First-principles data

Cd₅Mg₂Te₇ [R3m, #160] (-0.8% uniaxial strain along [0001]) was studied in r²SCAN, where its volume equals 34.7 Å³/atom. Li₂SnBr₆ [P3̄1m, #162] was studied in r²SCAN+D3(BJ), where its shear modulus (Hill average) equals 8.22 GPa, its Young's modulus (Hill average) equals 20.85 GPa, its elastic constant C11 equals 43.09 GPa, its elastic constant C12 equals 11.85 GPa and its elastic constant C13 equals 3.62 GPa. Zr₂WSi₂ [P4/mbm, #127] (+2.4% biaxial strain in the (001) plane) was studied in LAK, where its reflectance at 589 nm equals 49.79 %, its extinction coefficient at 589 nm equals 2.785, its refractive index at 193 nm equals 2.288 and its extinction coefficient at 193 nm equals 2.231. Within PET-OMat-S (machine-learned potential), MnFe₃Co₂Pt₄ [Pmm2, #25] is found to have a formation energy of -0.13 eV/atom. Within GGA-PBEsol, PdPb₃ [Pmmn, #59] is found to have a density of states within about 0.2 eV of the Fermi level of 0.439 states/eV per atom. Fe₆PtPdAg₂ [P4mm, #99] (on the lattice of Fe6PtPdNi2) was studied in GGA-PBEsol, where its net magnetic moment equals 1.56 μB/atom. Within r²SCAN, Hf4CN [I-4m2] is found to have a formation energy of -1.09 eV/atom. CoPd₇ [Fm3̄m, #225] (on the lattice of CoFe7) was studied in GGA-PBEsol, where its density of states within about 0.2 eV of the Fermi level equals 1.219 states/eV per atom, its spin polarisation near the Fermi level equals -22.21 %, its shear modulus (Hill average) equals 231.9 GPa, its Young's modulus (Hill average) equals 642.3 GPa, its elastic constant C11 equals 1084 GPa and its elastic constant C12 equals 849.8 GPa. Within rev-vdW-DF2, HoSCl [Pmmn, #59] (+0.75% uniaxial strain along [001]) is found to have a volume of 26.3 Å³/atom. Within PET-OMat-S (machine-learned potential), Sc₄MoIr₃ [I4/mmm, #139] (remark: without LO-TO splitting) is found to have a highest zone-center phonon frequency of 300 cm-1. Within GGA-PBEsol, AgMnTiS₄ [Imma, #74] is found to have a lattice constant a of 7.052 Å, a lattice constant b of 7.198 Å, a lattice constant c of 10.07 Å, a density of 4.404 g/cm³ and a mean distance to the nearest neighbour of 2.383 Å. Within HSE, K₂BaCd₂S₄ [C2/m, #12] is found to have a volume of 30.6 Å³/atom. Within HSEsol, CdCr2VO6 [R3] (+1% uniaxial strain along [11-20]) is found to have a calculated band gap of 2.18 eV. VRu₃ [Imm2, #44] was studied in mBEEF, where its density of states within about 0.2 eV of the Fermi level equals 0.724 states/eV per atom and its mean Fermi velocity equals 4.253 10⁵ m/s. Within r²SCAN, AgCuBi [I4/mmm, #139] is found to have a density of 10.44 g/cm³, a mean distance to the nearest neighbour of 2.740 Å, a lattice constant a of 4.320 Å, a lattice constant c of 12.97 Å and a mean distance from the Bi site to its 9 nearest neighbours of 2.981 Å. Cu8Ge [I4/mmm] was studied in PET-MAD-S 1.6 (machine-learned potential) (remark: without LO-TO splitting), where its highest zone-center phonon frequency equals 211 cm-1. Within M06-SX, CrAsSe [Pca2₁, #29] (spins parallel) is found to have a largest spin moment on one atom of 3.295 μB. MoAg4 [I4/m] was studied in MACE-MPA-0 (machine-learned potential), where its shear modulus (Hill average) equals 36.15 GPa, its Young's modulus (Hill average) equals 96.85 GPa, its elastic constant C11 equals 135.9 GPa, its elastic constant C12 equals 75.56 GPa, its elastic constant C13 equals 87.42 GPa and its elastic constant C33 equals 133.9 GPa. Within rSCAN, HfTe [P4/nmm] (+1.2% biaxial strain in the (001) plane) is found to have a density of states within about 0.2 eV of the Fermi level of 0.556 states/eV per atom and a mean Fermi velocity of 3.286 10⁵ m/s. Au₂SnBi [P3m1, #156] was studied in HSE (remark: doubtful: it includes the strain energy of another functional's geometry), where its formation energy equals -0.07 eV/atom. Within r²SCAN, K2Li3Br5 [C2/m] is found to have a lattice constant a of 14.40 Å, a lattice constant b of 4.216 Å, a lattice constant c of 10.05 Å, a density of 3.055 g/cm³, a mean distance to the nearest neighbour of 2.696 Å and a β of the conventional cell of 117.4 °. Within GGA-PBEsol, Sn8GePb7 [P-4] (-0.8% biaxial strain in the (110) plane) is found to have a density of states within about 0.4 eV of the Fermi level of 0.202 states/eV per atom and a mean in-plane stress, positive in tension of -0.505 GPa. zircon-type ScVO4 [I41/amd] was studied in HSE, where its calculated band gap equals 4.23 eV. In the lab, ScVO4 (I41/amd) shows an optical gap of 3.49 eV (77 K, lowest band of the luminescence excitation spectrum). Within HSE, SrNa₂SiTe₄ [I222, #23] is found to have a calculated smallest direct gap of 1.869 eV and a hole mass (harmonic mean over directions) of 0.681 m_e. CoAu₂In [Pmmm, #47] was studied in HSE, where its calculated band gap equals 0.00 eV. Co2AgPd [P21/m] (on the lattice of Co2NiPd) was studied in EV93, where its density of states within about 0.2 eV of the Fermi level equals 0.696 states/eV per atom, its spin polarisation near the Fermi level equals -63.66 % and its largest spin moment on one atom equals 1.762 μB. C₁₈H₂₄N₂O₄ [P1̄, #2] (at 2 GPa) was studied in HSE06+D3 (remark: doubtful), where its mean electron effective mass equals 1.03 m_e. Within PET-OMat-S (machine-learned potential), TiNb₃P₄ [Pmm2, #25] is found to have a formation energy of -0.81 eV/atom. Within CHGNet 0.3.0 (machine-learned potential), MnPb₄ [Fmmm, #69] (-2% biaxial strain in the (001) plane) (remark: not the ground state) is found to have a volume of 30.5 Å³/atom. Within PET-OMat-S (machine-learned potential), BeCo₂Si [P4/mmm, #123] (remark: without LO-TO splitting) is found to have a highest zone-center phonon frequency of 486 cm-1. Within MACE-MPA-0 (machine-learned potential), In₃NiAl₃Ge₂ [P6̄2m, #189] is found to have an elastic constant C44 of 15.16 GPa, a Poisson's ratio (Hill average) of 0.433, a longitudinal speed of sound in a polycrystal of 3.489 km/s, a transverse speed of sound in a polycrystal of 1.201 km/s and an elastic Debye temperature of 151.3 K. ScFeGe [I4/mmm, #139] (spins alternating (100) planes) was studied in r²SCAN, where its volume equals 16.5 Å³/atom.